DFT results

monoclinic SrH2PbO2BrCl in #8, +1% [100] uniaxial strain by PBEsol (remark: without LO-TO splitting) -> highest phonon wavenumber at q = 0 (without LO–TO splitting) 3613 cm^-1
tetragonal Cs2HgGeSe4 in #121 by PBEsol (remark: without LO-TO splitting) -> highest phonon wavenumber at q = 0 (without LO–TO splitting) 263 cm^-1
trigonal TaWSi2C4 in #156 by MACE-MPA-0 (machine-learned potential) (remark: without LO-TO splitting) -> highest phonon wavenumber at q = 0 (without LO–TO splitting) 720 cm^-1
orthorhombic ordered Ni3Sb0.5As0.5 in #65 by PBEsol (remark: without LO-TO splitting) -> highest phonon wavenumber at q = 0 (without LO–TO splitting) 284 cm^-1
3R-tungsten disulfide in #160, +1.5% equibiaxial strain in (0001) by r²SCAN+D3(BJ) (remark: without LO-TO splitting) -> highest phonon wavenumber at q = 0 (without LO–TO splitting) 430 cm^-1; vs experimental value: WS2 (P63/mmc): highest zone-centre phonon 438 cm⁻¹ (at 300 K, by infrared reflectance, on a pressed pellet)
Sc2Te3 in C2/c by PET-OMAD-S (machine-learned potential) (remark: without LO-TO splitting) -> highest phonon wavenumber at q = 0 (without LO–TO splitting) 250 cm^-1
orthorhombic Pb3CdSn2Te6 in #38 by PET-OMAD-S (machine-learned potential) (remark: without LO-TO splitting) -> highest phonon wavenumber at q = 0 (without LO–TO splitting) 113 cm^-1
cubic Ba2SnNbO6 in #225 by PBEsol (remark: without LO-TO splitting) -> highest phonon wavenumber at q = 0 (without LO–TO splitting) 721 cm^-1